Calculated properties

With HSE06, we obtain for Y2MgZrO6 (P21/c) a low-frequency dielectric constant of 23.
Calculations on SrO2 (I4/mmm) with r2SCAN yield a low-frequency dielectric constant of 12.
Calculations on CeTh6HfO16 (F-43m) with r2SCAN yield a low-frequency dielectric constant of 26.
Calculations on LaTaO4 (P21) with r2SCAN yield a low-frequency dielectric constant of 50. Experiment gives LaTaO4 (monoclinic P21/c) a static permittivity of 21.2 (ceramic, 300 K, infrared reflectivity fit).
Calculations on Sc2Ti5O13 (Cmcm) with r2SCAN yield a low-frequency dielectric constant of 44.
With r2SCAN, we obtain for Zn2Sc3In5Sn2O18 (P3) a low-frequency dielectric constant of 15.
Calculations on Gd2O2(SeO4) (C2/c) with r2SCAN, with HSE06's ε∞ yield a low-frequency dielectric constant of 14.
Calculations on BaNb2O6 (Pbam) with r2SCANh yield a low-frequency dielectric constant of 73. Experiment gives BaNb2O6 (hexagonal) a static permittivity of 42 (ceramic, at microwave frequency).
Calculations on Ca2HfZrO6 (P21/c) with r2SCAN yield a low-frequency dielectric constant of 33.
Calculations on BaPa2O6 (C2/m) with r2SCAN yield a low-frequency dielectric constant of 31.
Calculations on Ca2ErTaO6 (R3) with r2SCAN yield a low-frequency dielectric constant of 14. Experiment gives Ca(Er0.5Ta0.5)O3 (alloy, perovskite, P21/c) a static permittivity of 26 (ceramic, microwave frequency).
With r2SCAN+rVV10, we obtain for Na5O2(OH) (Cmc21) a low-frequency dielectric constant of 6.